Zr10CrW (space group #2) by PET-OMat-S (machine-learned potential) (remark: without LO-TO splitting) -> highest-frequency Γ mode without LO–TO splitting 184 1/cm
manganese ditelluride (space group #64), biaxially strained by +1.6% in the (001) plane by LDA -> V/N 23.5 Å^3/atom; vs lab value: unstrained MnTe2 (Pa-3): volume 27.89 Å³/atom (diffraction)
In4Al2Sb3As3 (space group #115) by M08-HX -> calculated band gap 2.74 eV
HgAt2 (space group I-42d) by PET-MAD-S 1.6 (machine-learned potential) (remark: without LO-TO splitting) -> highest-frequency Γ mode without LO–TO splitting 99 1/cm
ordered CaSrSi0.5Ge0.5 (space group #115) by PBEsol -> V/N 32.9 Å^3/atom
Y3Sc2SiTe5 (space group #12), biaxially strained by -0.8% in the (010) plane by HSE06 -> calculated band gap 0.00 eV
B-type yttrium(III) oxide, P = 5 GPa by r2SCAN -> longest O–X distance (X = first-shell neighbor) 2.666 angstrom, relative volume variation -3.059 %
Ag7Ga2 (space group P-3m1), +2% uniaxial strain along [0001] by PBEsol (remark: doubtful) -> E(ε) − E(0) 1.924 meV atom⁻¹